First-principles data

Crystal & Symmetry & Method & Result & measured \\
\hline
AlBP$_2$ & P3m1, No. 156 & GW (G₀W₀@PBE) & calculated energy band gap 1.1 eV & - \\
rock-salt ZrC & Fm-3m & GGA-PBE & electronic density of states near the Fermi level (within about 0.2 eV) 0.154 states/eV per atom; average band velocity magnitude at E$_F$ 5.606 10⁵ m/s; intraband plasma frequency ω$_p$ (isotropic average) 3.137 eV; bulk resistivity × MFP, directional mean 31.66 10⁻¹⁶ Ω m² & - \\
rhombohedral LaOF & - & GGA-PBEsol & D$_{calc}$ 6.204 g/cm3; average nearest-neighbor distance ⟨d$_{NN}$⟩ 2.439 Å; unit cell dimension a 4.011 Å; c lattice constant 20.05 Å; mean La-site bond distance (CN = 8) 2.480 Å & a = 4.051, c = 20.038 Å (γ); LaOF (CaF2 type, Fm-3m): density 6 g/cm³ (X-ray density from lattice constants, X-ray diffraction) \\
antifluorite Mg$_2$Si & - & HSE06 & calculated direct gap E$_g$,dir 2.629 eV & smallest direct gap 2.17 eV (roughly, at 77 K, by reflectivity) \\